Simulation summary

r2SCAN+D3(BJ) gives Bi₃SbSTe₅ [R3m, #160] a theoretical minimum direct band gap of 0.641 eV.

HSE06+D3(BJ) predicts that H₃Se₂ [P1, #1] has a theoretical minimum direct band gap of 3.911 eV.

In the lab, unstrained PbSnO3 (Fd-3m) shows a band gap of 2.8 eV (powder, UV-vis diffuse reflectance). hybrid DFT (HSE06) gives PbSnO₃ [R3̄, #148] (uniaxial strain ε = +1.5% along [11̄00]) a theoretical minimum direct band gap of 4.314 eV.

r2SCAN+D4 gives InGa₃Al₃As₇ [R3m, #160] a theoretical minimum direct band gap of 0.903 eV.

When SiC (3C, F-43m) is measured, the smallest direct gap is 6.0 eV (298 K). r2SCAN-L gives 6H-SiC [P63mc] (started as P63mc) a theoretical minimum direct band gap of 3.414 eV.

hybrid DFT (HSE06) gives CaZnGe2O6 [R-3] a theoretical minimum direct band gap of 5.265 eV, a hole effective mass (harmonic mean over directions) of 1.972 m0, a G_Hill of 62.13 GPa, a Young's modulus E in the Hill approximation of 159.5 GPa, a c11 of 307.4 GPa and a c12 of 108.8 GPa.

rev-vdW-DF2 predicts that H₂InCl₅ [P1, #1] (using the H₂GaCl₅ cell parameters) has a theoretical minimum direct band gap of 3.136 eV.

DSH predicts that spinel MgCo₂O₄ has a theoretical minimum direct band gap of 6.083 eV.

QSGW predicts that CdAl2O4 [P-42m] has a theoretical minimum direct band gap of 6.212 eV.

MGGAC gives As4Se2S3 [C2/c] (-3.6% uniaxial strain along [100]) a theoretical minimum direct band gap of 1.330 eV.

AM05 predicts that Mg₂Hg₃ZnS₆ [P3m1, #156] (under 0.5 GPa pressure) has a theoretical minimum direct band gap of 0.748 eV.

DFT (r2SCAN) predicts that BaRhO₆I [P312, #149] (under 5 GPa pressure) (remark: doubtful: two programs disagree under PBEsol) has a theoretical minimum direct band gap of 2.347 eV.